Computed values

1. Zr5Cd (space group P4/mmm): PET-MAD-S 1.6 (machine-learned potential) (remark: without LO-TO splitting) highest zone-center phonon frequency 155 cm-1
2. zinc-blende MgSe (space group F-43m): hybrid DFT (HSE06) computed smallest direct gap 3.653 eV; vs experiment: band gap 4.05 eV (zinc blende, 300 K)
3. Pt2Cu5Ni (space group I4/mmm), (100) in-plane biaxial strain of +1%: hybrid DFT (HSE06) volume 12.8 Å³/atom
4. Na2Ag3F4Br (space group Cm): DFT (PBEsol) (remark: doubtful: the cell and its end members may not have kept one structure) energy of mixing from Ag5F4Br and Na5F4Br in the I4/m structure 1.801 meV/atom
5. stannite Cu2ZnGeTe4, uniaxial [100] strain of +1.5%, laterally clamped: PET-MAD-S 1.6 (machine-learned potential) lowest optical phonon at the zone centre (negative if imaginary) 60.35 cm⁻¹
6. CrPt2Pd (space group P4/mmm): PBEsol+DMFT largest lasting moment of a d shell in the paramagnet 3.698 μB, largest instantaneous moment of a d shell 3.904 μB
7. CaFeOS (space group P21): DFT (PBEsol) volume 16.6 Å³/atom; vs experiment: CaFeOS (P63mc): volume 17.29 Å³/atom (293 K, diffraction)
8. Hf3ZnAl2 (space group P4/mmm): DFT (r2SCAN) density 9.913 g/cm³, mean distance to the nearest neighbour 2.927 Å, lattice constant a 2.999 Å, lattice constant c 12.20 Å, mean distance from the Hf site to its 14 nearest neighbours 3.116 Å